DFT-r2SCAN gives orthorhombic HfO2 [Pbcn, orthorhombic] a cell volume per atom of 12 Å³/atom. Experimentally, HfO2 (P21/c) has a volume of 11.53 Å³/atom (diffraction). DFT-r2SCAN gives GaAl4N5 [I-4] a cell volume per atom of 11 Å³/atom. r²SCAN+rVV10 predicts that tetragonal Cu9Ni2P4 [I4/m, tetragonal] (ISPIN = 1) has a cell volume per atom of 13 Å³/atom. DFT-r2SCAN predicts that orthorhombic RhNaF4 [Pnna, orthorhombic] has a cell volume per atom of 13 Å³/atom. DFT-r2SCAN gives monoclinic Pt3Y2Si [Pc, monoclinic] (ISPIN = 1) a cell volume per atom of 19 Å³/atom. DFT-r2SCAN predicts that monoclinic Sn2NbTi [Pm, monoclinic] has a cell volume per atom of 20 Å³/atom. r²SCAN+rVV10 predicts that orthorhombic V2CaO6 [Cmce, orthorhombic] has a cell volume per atom of 14 Å³/atom. DFT-r2SCAN predicts that monoclinic Ir5Mo4Ge [P2/m, monoclinic] (ISPIN = 1) has a cell volume per atom of 15 Å³/atom. r²SCAN+rVV10 gives triclinic Sc2BiO5 [P1, triclinic] a cell volume per atom of 13 Å³/atom. r²SCAN+rVV10 gives tetragonal CoCePN [P4/nmm, tetragonal] a cell volume per atom of 14 Å³/atom. DFT-r2SCAN predicts that Cu2ZrO4 [I41/a] has a cell volume per atom of 10 Å³/atom. DFT-r2SCAN predicts that Nb5Ge3 [I4/mcm] (no spin) has a cell volume per atom of 17 Å³/atom.